Simulation summary

revPBE+D3 predicts that RhPb (P6/mmm, no. 191) has an E_f of -0.01 eV/atom. Measurements on it find a formation enthalpy of -33 kJ/mol (high-temperature direct synthesis calorimetry).

vdW-DF-cx gives paraelectric SbSI (Pnma) a mean atomic volume of 28.8 Å3/atom. As measured, it has a volume of 29.49 Å³/atom (diffraction).